At the LDA level, an indium atom occupying a silicon lattice site (site 1 of 5) in GeSi5N8 [Pm] (site fraction 1/10) shows a computed largest energy gap near the Fermi level of 3.450 eV and a computed HOMO-LUMO gap of 0.000 eV.
At the PBE level, neutral gallium on the aluminum site (site 3 of 5) in GaAl5N6 [Cm] (36-atom host supercell) shows a computed largest energy gap near the Fermi level of 3.446 eV and a computed HOMO-LUMO gap of 3.446 eV.
According to LDA, GeSi3O8 [Cmmm] has a computed largest energy gap near the Fermi level of 3.700 eV and a computed HOMO-LUMO gap of 3.700 eV.
According to PBE, a chlorine atom occupying an oxygen lattice site (site 1 of 3) in BaCaGa4O8 [Imm2] (12.5% Cl substitution) has a computed largest energy gap near the Fermi level of 2.737 eV and a computed HOMO-LUMO gap of 0.000 eV.
According to PBEsol, neutral magnesium on the calcium site in CaMg2Bi2 [P-3m1] (30-atom host supercell) has a computed largest energy gap near the Fermi level of 0.221 eV and a computed HOMO-LUMO gap of 0.221 eV.
At the HSE06 level, sillimanite (Al2SiO5) shows a computed largest energy gap near the Fermi level of 7.088 eV and a computed HOMO-LUMO gap of 7.088 eV. Experiment gives Al2SiO5 (Pnma) a band gap of 9.1 eV (single crystal, XPS valence edge plus core-level electron energy loss onset).
According to BLYP+D3, a nitrogen atom occupying an oxygen lattice site (next to 1 In and 3 Zn) in MgZn2In2O6 [R3m] (5.56% N substitution) has a computed largest energy gap near the Fermi level of 0.867 eV and a computed HOMO-LUMO gap of 0.000 eV.
At the HSE06@PBE level, Ge3Si3N8 [R3] shows a computed largest energy gap near the Fermi level of 4.452 eV and a computed HOMO-LUMO gap of 4.452 eV.
At the PBE+D3(BJ) level, a neutral Se-on-S antisite (site 4 of 4) in SnSSe [P3m1] (36-atom cell) shows a computed largest energy gap near the Fermi level of 0.409 eV and a computed HOMO-LUMO gap of 0.409 eV. Experimentally, SnSSe (alloy, P-3m1) has a band gap of 1.59 eV (nanostructure, diffuse reflectance).
At the PBE0 level, NaLiC2 [C2] shows a computed largest energy gap near the Fermi level of 5.455 eV and a computed HOMO-LUMO gap of 5.455 eV.
At the PBE level, a neutral carbon vacancy in CdZnC4N4S4 [I-4] (28-atom host supercell) shows a computed largest energy gap near the Fermi level of 0.820 eV and a computed HOMO-LUMO gap of 0.812 eV.
At the HSE06@PBE level, La2O2S [C2/m] (under +1.2% of biaxial strain in the (10-10) plane) shows a computed largest energy gap near the Fermi level of 4.468 eV and a computed HOMO-LUMO gap of 4.468 eV.
According to B3LYP, Bi substituting for Te (3-fold site) in CsGdCdTe3 [Cmcm] (1 in 18) has a computed largest energy gap near the Fermi level of 1.065 eV, a computed HOMO-LUMO gap of 0.907 eV, a total magnetic moment per cell of 43 Bohr magnetons and a maximum local spin moment of 6.884 Bohr magnetons.
According to HSE06, InGaSe2 [R3m] (remark: doubtful: the step to a band edge, which was taken from another method's bands, may not hold here) has a computed largest energy gap near the Fermi level of 0.978 eV and a computed HOMO-LUMO gap of 0.978 eV.
At the r²SCAN level, a lead atom occupying a gallium lattice site (site 1 of 2) in In2GaP3 [P3m1] (site fraction 1/6) shows a computed largest energy gap near the Fermi level of 0.321 eV and a computed HOMO-LUMO gap of 0.000 eV.
At the PBE level, Cd3Be2S5 [Cm] shows a computed largest energy gap near the Fermi level of 1.612 eV and a computed HOMO-LUMO gap of 1.612 eV.